Simulation summary

## trigonal WMoSeTe3 (space group P3m1), neutral O at an interstitial site (O_i), 24-atom cell
rev-vdW-DF2 results
calculated widest gap near the Fermi level: 0.465 eV
calculated gap between filled and empty levels: 0.465 eV

## triclinic WReSe4 (space group P-1), 2D sheet, 2 layers
PBE+D3(BJ) results
remark: doubtful: the cells may differ in a second way, such as a distortion that only some of them made, so their differences needn't come from the stated change
cleavage energy: 0.50 J/m2

## orthorhombic GeSiO4 (space group C222_1)
PBEsol results
volume: 14.6 Å³/atom

## matteuccite (NaH3SO5), substitutional N on the O site (NO) (site 5 of 5), 10% N
r2SCAN results
calculated gap between filled and empty levels: 3.131 eV

## hcp ruthenium metal(0001) surface, 8.6 Å film
r2SCAN+rVV10 results
density of states within about 0.2 eV of the Fermi level: 1.162 states/eV per atom

## AlIn3Ga4As8 (space group R3m)
MACE-MPA-0 (machine-learned potential) results
shear modulus (Hill average): 24.65 GPa
Young's modulus (Hill average): 64.57 GPa
elastic constant C11: 96.89 GPa
elastic constant C12: 39.17 GPa
elastic constant C13: 31.75 GPa
elastic constant C33: 110.7 GPa

## rhombohedral SiSn(10-11) surface (space group R-3m), 14.3 Å film, hydrogen-capped
PBEsol results
work function: 4.01 eV

## orthorhombic NbW3(010) surface (space group Cmmm), 4.5 Å film
PBE results
work function: 4.56 eV

## 4H-SnS2 (space group P63mc)
PBE+D3(BJ) results
volume: 22.6 Å³/atom

## monoclinic Ni2GeSi(010) surface (space group P2_1/m), 6.8 Å film
PBEsol results
work function: 4.77 eV

## diamond-cubic germanium(110) surface (space group Fd-3m), 10.2 Å film, hydrogen-capped
PBEsol results
ionization energy: 4.37 eV

## pyrite-type zinc diselenide(110) surface, 8.8 Å film
GLLB-SC results
calculated band gap: 1.80 eV

## tetragonal RuCuAl4(100) surface (space group I422), 8.9 Å film
r2SCAN results
surface energy: 1.77 J/m2

## monoclinic In4AsP3 (space group Cm)
PBE results
mean distance from P to its 4 nearest neighbours: 2.585 Å
mean distance from As to its 4 nearest neighbours: 2.641 Å

## Al2O3 (space group R-3)
HSE06@PBE results
calculated band gap: 7.62 eV
lab value: Al2O3 (R-3c): band gap 8.8 eV

## monoclinic In3Al2GaN6 (space group Cm)
PET-OMat-S (machine-learned potential) results
volume: 13.3 Å³/atom